DFT results

Formula & Space group & System & Functional & Remark & Volume per atom [Å3/atom] & experiment \\
\hline
rhombohedral In₇N₂P₄As & R3m & - & r²SCAN+D4 & - & 22.8 & - \\
stannite SnCdAg₂S₄ & - & - & DFT-r2SCAN & - & 24.6 & - \\
cubic RhMoZrHf & F4̄3m & - & DFT (LDA) & - & 16.8 & - \\
CaWO4 & I41/amd & - & DFT-PBEsol & - & 15.0 & CaWO4 (I41/a): volume 13.03 Å³/atom (diffraction) \\
tetragonal B₇N₄P₃ & I4̄m2 & - & DFT-PBEsol & - & 8.1 & - \\
monoclinic Tl₂LaAcSe₂S₂ & P2/m & - & HSE12s & - & 32.1 & - \\
tetragonal InZnScLu & I4/mmm & +3% biaxial strain parallel to (110) & DFT-r2SCAN & - & 22.0 & - \\
trigonal Al₂Ga₃Sc & P3̄m1 & - & DFT-r2SCAN & - & 17.1 & - \\
cubic Ga₂Si₂O₇ & Fd3̄m & - & OFR2 & - & 8.7 & - \\
trigonal GaInN₂ & P3m1 & - & PET-OMAD-S (machine-learned potential) & - & 13.4 & - \\
tetragonal ZnMgSr & P4/nmm & - & PET-OMat-S (machine-learned potential) & - & 28.7 & - \\
tetragonal lithium peroxide (LiO) & P4₂/mnm & - & DFT-r2SCAN & - & 9.6 & LiO (P63/mmc): volume 8.47 Å³/atom (diffraction) \\
tetragonal In₂Pt₂AgCd & P4̄m2 & - & DFT-HSE06 & - & 21.5 & - \\
orthorhombic SrBaSi₄ & Immm & - & r²SCAN+D3(BJ)+SOC & - & 23.8 & - \\
tetragonal Ba₂LiSbO & P4/mmm & - & MACE-MPA-0 (machine-learned potential) & - & 27.7 & - \\
CrB-type YSi & Cmcm & +3% biaxial strain in the (100) plane & DFT-HSE06 & - & 22.4 & - \\
tetragonal NbAgNa₂O₄ & I4̄2m & - & r²SCAN+D3(BJ) & - & 15.6 & - \\
LiInSe2 & R-3m & - & PBEsol+D3 & - & 20.8 & - \\
CoNiGe2Si2 & R-3m & - & DFT-r2SCAN & - & 13.7 & - \\
rhombohedral SnBiSbTe₄ & R3m & - & r²SCAN+rVV10 & - & 33.3 & - \\
Mo3Ir & Pm-3n & - & MACE-MPA-0 (machine-learned potential) & - & 15.2 & - \\
trigonal K₆OPo₂ & P3̄m1 & - & DFT-PBEsol & - & 33.5 & - \\
hexagonal LuSH & P6₃/mmc & - & DFT-r2SCAN & - & 14.1 & - \\
Ga4PAs2Sb & P-4m2 & - & TPSS & - & 24.0 & - \\
orthorhombic MoV & Cmmm & - & OFR2 & - & 14.2 & - \\
trigonal Sn₇Ge₄Si & P3m1 & - & GFN1-xTB (tight binding) & - & 29.2 & - \\
hexagonal IrLu & P6₃/mmc & -2.4% [0001] uniaxial strain & MACE-MPA-0 (machine-learned potential) & doubtful: it relaxed to a cell whose proportions differ from the given one's by over 8% & 21.6 & unstrained IrLu (Pm-3m): volume 18.46 Å³/atom (diffraction) \\
rhombohedral Pb₃Zn₂S₃Se₂ & R3̄m & - & HISS & - & 23.0 & - \\
monoclinic AsSeCl & P2₁/m & - & rVV10 & - & 25.2 & - \\
orthorhombic Cu₂LiNaS₂ & Imm2 & - & PET-OMat-S+D3(BJ) (machine-learned potential) & - & 15.2 & - \\
orthorhombic Sn₄AgZn₃Sc₄ & Imm2 & - & N12 & - & 19.5 & - \\
orthorhombic ZrHf₂Sc₉ & Immm & -0.75% [010] uniaxial strain & DFT-r2SCAN & - & 23.9 & - \\